DFT results

WC gives RbBe4As2P (space group C2/m) (remark: doubtful: the result may owe much to the strain of another method's geometry) a calculated band-gap energy of 0.00 eV.
HSE gives Al substituting for In in SrPt4In (space group F-43m) (1 in 4) a mean density of states in a window of roughly ±0.4 eV centred on EF of 0.314 states/eV per atom.
DFT-LDA gives the (100) surface of Au3Sn2Bi (space group P21/m) (14.4 Å film) a calculated band-gap energy of 0.00 eV.
HSE06+D3 gives monoclinic SiTe (space group C2) a calculated band-gap energy of 0.85 eV. In experiments on SiTe (amorphous), the optical gap is 1.24 eV (mobility edge to mobility edge transition, pump-probe reflectivity).
r²SCAN predicts that tetragonal Cu2HgSiS4 (space group I-42m) has an elastic stiffness coefficient c33 of 101.7 GPa, an elastic stiffness coefficient c44 of 39.67 GPa, a Voigt-Reuss-Hill Poisson ratio ν_VRH of 0.332, a polycrystalline longitudinal elastic wave velocity vl of 4.829 km/s, a transverse acoustic velocity vT in polycrystalline form of 2.425 km/s and a Debye temperature derived from elastic moduli of 302.3 K.
optPBE-vdW predicts that Co2Pd7Ni5 (space group P3m1) has a mean density of states in a window of roughly ±0.4 eV centred on EF of 1.462 states/eV per atom, a spin polarisation in the vicinity of the Fermi level of -59.62 % and a maximum local spin moment of 1.976 μ_B.
GGA-PBEsol predicts that B1 YS has a mean density of states in a window of roughly ±0.4 eV centred on EF of 0.421 states/eV per atom.
HISS gives a (11-20)-oriented surface of trigonal TlCdSbBr6 (space group P312) (7.1 Å thick layer) an ionization potential (IP) of 7.77 eV.
mBEEF predicts that cubic La6In2CO (space group Fm-3m) has a mean density of states in a window of roughly ±0.4 eV centred on EF of 0.540 states/eV per atom.
HSE predicts that a (1 1 0)-oriented surface of monoclinic Ba2Ca3Ag2 (space group C2/m) (4.2 Å thick layer) has a calculated band-gap energy of 0.00 eV.
GGA-PBEsol predicts that Hg_{Al} in rhombohedral LaAlO3 (site fraction 1/14) has a substitution energy E_sub of 10.83 eV.
r²SCAN gives Hf substituting for Mo in cubic perovskite BaMoO3 (space group Pm-3m) (1 in 8) (remark: doubtful) a substitution energy E_sub of -4.62 eV.
r²SCAN gives Ti_{Zr} in tetragonal MgZr2As2 (space group P4/mbm) (site fraction 1/12) a substitution energy E_sub of 0.57 eV.
GGA-PBEsol gives Ni_{La} (q = 0) in tetragonal La2PdNi3Ga4 (space group P-4m2) (30-atom simulation cell, with respect to the elemental phases) an E_f of 3.67 eV.
PET-MAD-S 1.6 (machine-learned potential) gives rutile MoO2 (space group P42/mnm) an average volume per atom of 10.9 A^3/atom. Experimentally, it has a volume of 11.02 Å³/atom (diffraction).
HSE gives Zr2O (space group P42/mnm) a mean density of states in a window of roughly ±0.4 eV centred on EF of 0.391 states/eV per atom.
r²SCAN gives Va_{Pd} (q = 0) (site 3 of 5) in tetragonal TaPd14Cu (space group P4/mmm) (supercell size: 32 atoms) a mean radial shift ⟨Δr⟩ of the defect's first neighbours (negative if inward) of -0.028 Å and a maximum displacement of a host atom from its unrelaxed position of 0.047 Å.
r²SCAN predicts that Fe substituting for Pt (13-fold site) in Pt2PdGe (space group Fmmm) (1 in 16) has a substitution energy E_sub of 0.52 eV.
BLYP predicts that a (1 1 0)-oriented surface of monoclinic NiVO4 (space group C2/c) (4.5 Å thick layer) (remark: doubtful: it includes the strain energy of another functional's geometry) has a γ_surf of 0.39 J/m².
LDA (VWN) predicts that the (111) surface of L12 TiAl3 (space group Pm-3m) (9.1 Å film) (remark: doubtful: it includes the strain energy of another functional's geometry) has a γ_surf of 1.25 J/m².
OFR2 predicts that Ga_{In} (site 2 of 2) in rhombohedral InBP2 (space group R3m) (site fraction 1/8) has a mean density of states in a window of roughly ±0.4 eV centred on EF of 0.068 states/eV per atom.
N12 gives a (11-20)-oriented surface of rhombohedral Mo2GaC (space group R3m) (9.0 Å thick layer) a mean density of states in a window of roughly ±0.2 eV centred on EF of 0.794 states/eV per atom.
HSE predicts that Br_{O} (site 2 of 2) in rhombohedral Sc3AlO6 (space group R-3) (site fraction 1/24) has a lattice parameter along the a axis of 8.767 Å, a unit-cell edge length c of 10.21 Å, a doped-site bond distance d_avg, averaged over the 4 nearest neighbours of 2.590 Å and a volumetric strain based on volume per atom of 3.176 %.
MS0 gives cubic pyrochlore Ca2Ta2O7 a calculated largest eigenvalue gap in the neighborhood of the Fermi level of 2.580 eV and a calculated energy separation between the highest filled and lowest empty states of 2.580 eV.